rhombohedral MnRu4 (space group R-3m, no. 166) (P = 4.5 GPa) was studied in LDA, where its net magnetic moment μ equals 0.00 μB/atom.
Experiment gives unstrained Fe0.25Pt0.75 (alloy, Fm-3m) a saturation moment per atom of 0.94 μB (4.2 K, magnetization). tetragonal FePt3 (space group P4/mmm, no. 123) (+3.6% biaxial strain parallel to (001), zero out-of-plane strain) was studied in LDA (VWN), where its net magnetic moment μ equals 0.00 μB/atom.
cubic MoSe2 (molybdenum diselenide) (space group Pa-3, no. 205) (P = 3 GPa) was studied in WC, where its net magnetic moment μ equals 0.57 μB/atom.
BaCo8P4 (space group I4/m) was studied in GGA-PBE, where its net magnetic moment μ equals 0.00 μB/atom.
orthorhombic Ti2NbHfO8 (space group Cmm2, no. 35) (+2% strain along the [100] axis, no transverse cell relaxation) was studied in GGA-PBEsol, where its net magnetic moment μ equals 0.07 μB/atom.
Within WC, Co10NiAg (space group P3m1) is found to have a net magnetic moment μ of 1.44 μB/atom.
thiospinel MnSc2S4 (-1.6% uniaxial deformation along [001]) was studied in PW91, where its net magnetic moment μ equals 0.71 μB/atom.
An ultrathin sheet of InBiMnTe4 was studied in RPBE, where its net magnetic moment μ equals 0.71 μB/atom.
Within r²SCAN, an ultrathin sheet of VSn2Se6 is found to have a net magnetic moment μ of 0.12 μB/atom.
Within PBE+U, hexagonal V3KGe2O9 (space group P63/mmc, no. 194) is found to have a net magnetic moment μ of 0.40 μB/atom.
orthorhombic VOCl (vanadium(III) oxychloride) (space group Pmmn, no. 59) (+0.75% (001) biaxial strain) was studied in r2SCAN+D3(BJ), where its net magnetic moment μ equals 0.67 μB/atom.
Within r²SCAN, rhombohedral MnCd3ScO6 (space group R-3c, no. 167) is found to have a net magnetic moment μ of 0.36 μB/atom.
When Ni0.5Pt0.5 (alloy, Fm-3m) is measured, the saturation moment per atom is 0.22 μB (average moment per atom). trigonal PtNi (space group P3m1, no. 156) (FM) was studied in revPBE, where its net magnetic moment μ equals 0.50 μB/atom.
In the lab, unstrained CrBr3 (BiI3 type, R-3) shows a saturation moment per atom of 0.75 μB (saturation magnetization, easy axis c). Within WC, rhombohedral CrBr3 (chromium tribromide) (space group R-3, no. 148) (-1.5% uniaxial deformation along [1-100]) is found to have a net magnetic moment μ of 0.75 μB/atom.
tetragonal Ni3Co3Pt2 (space group P4mm, no. 99) was studied in GGA-PBE, where its net magnetic moment μ equals 0.99 μB/atom.
Within GGA-PBE, TiFeCoNi (space group P4mm) is found to have a net magnetic moment μ of 0.81 μB/atom.
tetragonal Cu2NiCo (space group P4mm, no. 99) was studied in LDA, where its net magnetic moment μ equals 0.46 μB/atom.
Within GGA-PBE, orthorhombic PtFe2Mn (space group Pmm2, no. 25) is found to have a net magnetic moment μ of 2.29 μB/atom.
Experimentally, Fe (Im-3m) has a saturation moment per atom of 2.2 μB (bcc). Within r²SCAN, cubic Fe (iron) (space group Im-3m, no. 229) (starting from a body-centered cubic lattice) is found to have a net magnetic moment μ of 2.58 μB/atom.
monoclinic MnBaLiF6 (space group Cc, no. 9) was studied in r²SCAN, where its net magnetic moment μ equals 0.44 μB/atom.
tetragonal ScMn2CrN (space group P4/mmm, no. 123) was studied in GGA-PBE, where its net magnetic moment μ equals 0.69 μB/atom.
Within PBE+U, PbVBO4 (space group Cmce) is found to have a net magnetic moment μ of 0.29 μB/atom.
Within PBE+U, hexagonal FeMn2Cs3F9 (space group P63/mmc, no. 194) is found to have a net magnetic moment μ of 0.00 μB/atom.
Within GGA-PBE, cubic perovskite strontium manganite (remark: not the ground state) is found to have a net magnetic moment μ of 0.60 μB/atom.
An ultrathin sheet of WVSe4 was studied in WC, where its net magnetic moment μ equals 0.10 μB/atom.
tetragonal NiCo2Mo2 (space group I4/mmm, no. 139) (+2.25% (110) biaxial strain) was studied in LDA, where its net magnetic moment μ equals 0.49 μB/atom.
tetragonal Ni3Pd3PtFe (space group P-4m2, no. 115) was studied in GGA-PBE, where its net magnetic moment μ equals 0.80 μB/atom.
orthorhombic NiCo5Fe6 (space group Cmmm, no. 65) was studied in LDA, where its net magnetic moment μ equals 2.11 μB/atom.
Within PBE+U, orthorhombic Ni2RuGd2B6 (space group Cmmm, no. 65) is found to have a net magnetic moment μ of 1.28 μB/atom.
Within BLYP, Fe4STe3 (space group Pmm2) (+1% biaxial strain in the (100) plane) (remark: doubtful: it relaxed to a cell whose proportions differ from the given one's by over 8%) is found to have a net magnetic moment μ of 1.33 μB/atom.
Within GGA-PBE, tetragonal Co2Fe2N (space group P4/mmm, no. 123) (P = 2.5 GPa) is found to have a net magnetic moment μ of 1.58 μB/atom.
tetragonal AlRuLa2O6 (space group I4/m, no. 87) (+1% biaxial strain parallel to (001), zero out-of-plane strain) was studied in LDA, where its net magnetic moment μ equals 0.10 μB/atom.